BaSrTa2O7 (Immm): theory against experiment

Volume
- calculated, DFT-HSE06: 14.41 Å³/atom
- calculated, r²SCAN+rVV10: 14.27 Å³/atom
- calculated, DFT-r2SCAN: 14.44 Å³/atom
- measured: 14.35 Å³/atom (diffraction)